Computed values

formula; space group; case; theory; remark; result; lab value
Zr2S; P-3m1; -; r2SCAN+rVV10; -; volume per atom 20.2 Å^3/atom; -
Hg1 Se4 Sn1 Tl2; I-42m; -; HSE; -; calculated bandgap 1.13 eV; band gap = 1.26 eV
Na2Li2AgCl5; Immm; -; r2SCAN+rVV10; -; "max. Brillouin FOM (n⁷p²/ρv) 153.8 10⁻⁹ m² s/kg; pressure coefficient of the mean refractive index 11.22 10⁻³ per GPa; maximum stress-optic constant C 6.3 per TPa; largest longitudinal-mode acousto-optic figure of merit 4.83 10⁻¹⁵ s³/kg"; -
ZrTaB2N; R3m; -; r²SCAN; -; formation energy from the elements -1.14 eV atom⁻¹; -
Ba2 O6 Sn1 Te1; Fm-3m; -; r2SCAN+rVV10; -; electron band mass 0.27 m_0; -
N1 Na2 Nb1 O5 W1; Pc; -; r²SCAN; -; static dielectric constant ε0 51.2; -
As4 La2 Pb2 Sr1; P-3m1; -; r2SCAN+rVV10; -; formation energy from the elements -1.14 eV atom⁻¹; -
Hg1 Mg2 Te3; P3m1; -; r2SCAN+rVV10 with independent particles and r2SCAN+rVV10's gap; -; "independent-particle electronic dielectric constant 7.42; difference in optical absorption threshold between polarizations 0.36 eV"; -
Au1 Cs1 O2; Cmcm; -; HSE; without LO-TO splitting; top zone-centre optical mode 626 cm⁻¹; -
orthorhombic BaCl2; Pnma; -; r2SCAN+rVV10; without LO-TO splitting; top zone-centre optical mode 211 cm⁻¹; -
Ga1 Li1 Se2; I-42d; -; at 0 K, r2SCAN; -; "maximum rij^S 2.77 pm/V; largest n³r at constant strain 34.0 pm/V; clamped n³r/ε in the optimal direction (ε parallel to the applied field) 4.27 pm/V"; -
Al1 Rb1 Te2; I-42d; -; HSE; -; calculated direct gap Eg^dir 2.92 eV; -
Na2Ga2As2O7; P-3; -; r2SCAN+rVV10; -; magnetic moment 0.00 μB per atom; -
C1 Li1 N1 O1; R3m; -; r2SCAN+D4; -; magnetic moment 0.00 μB per atom; -
Ba1 Mg1 O4; I41/amd; -; r²SCAN; without LO-TO splitting; top zone-centre optical mode 1029 cm⁻¹; -
Cu1 H2 Pd2; I4/mmm; -; anisotropic Eliashberg theory in PBEsol; -; anisotropic Eliashberg Tc 1.3 K; -
K1 O5 Si1 Ta1; Pna21; -; r²SCAN; -; volume per atom 14.7 Å^3/atom; -
LiMg2In2; R-3m; no spin; r²SCAN; -; volume per atom 22.2 Å^3/atom; -
Br1 Rb4; P-3m1; -; optB86b-vdW; -; "D_calc 2.08 g cm⁻³; energy relative to the most stable decomposition products 47 meV per atom; D(EF) 0.60 per eV per atom"; -
TiO2-II; Pbcn; -; r²SCAN; -; "D_calc 4.33 g cm⁻³; atomization energy per atom 6.77 eV atom⁻¹"; "density = 4.33 g/cm³ (columbite TiO2-II); TiO2 (phase not stated): cohesive energy = 6.62 eV per atom"
Te1 Th1; P63/mmc; -; r2SCAN+rVV10; -; formation energy from the elements -1.18 eV atom⁻¹; -
Br8 Ga2 Pb1; C2/m; -; r2SCAN, averaged at 300 K; -; average effective mass of holes 3.77 m_0; -
Rh2 Sb2 Sr1; I4/mmm; -; r2SCAN+rVV10; -; formation energy from the elements -0.74 eV atom⁻¹; -
S2 Se1 Ti2; P-1; -; r²SCAN; -; magnetic moment 0.00 μB per atom; -
AgI2; P21/c; -; HSE; -; calculated direct gap Eg^dir 1.98 eV; -
P1 Pd2 Th2; I4/mmm; -; the learned potential PET-MAD, at its own relaxed structure and not DFT's; -; "equilibrium volume predicted by a machine-learned interatomic potential 22.63 Å^3/atom; formation energy from a machine learning potential at its own optimized geometries -1.241 eV atom⁻¹; ML-potential decomposition energy (negative if stable, all structures relaxed with the same potential) 13 meV per atom"; -
Ag2 K1 S4 Sb1; I-42m; -; r²SCAN; -; formation energy from the elements -0.49 eV atom⁻¹; -
CaTl5PbH; P4/nmm; -; r2SCAN+rVV10; -; formation energy from the elements -0.20 eV atom⁻¹; -
Ag5 Yb1; F-43m; -; r²SCAN; -; magnetic moment 0.00 μB per atom; -
Ac1 Au5 In1; I-4m2; -; PBEsol with the coupling to phonons; -; γ 11.32 mJ/(mol K²); -
Ca1 In2 Pd1; Cmcm; -; r²SCAN; -; "solar absorptance of a flat surface 39 %; quasi-static Q_LSPR (−ε1/ε2) at 633 nm 0.23; R(633 nm) 54 %; light transmittance τv of a layer of thickness 10 nm under daylight illumination 28 %; reflectivity difference ΔR between polarisations at λ = 633 nm 10 points; average interband ε2 from 800 to 2500 nm 27.7"; -
O8 Si1 Zn6; Cm; -; HSE; -; magnetic moment 0.00 μB per atom; -